C2H10Cl4N2Zn (P212121): theory against experiment

### Volume
| source | value | notes |
|---|---|---|
| expt. | 12.64 Å³/atom | 298 K, diffraction |
| r²SCAN+rVV10 | 12.1 Å³/atom | calculated |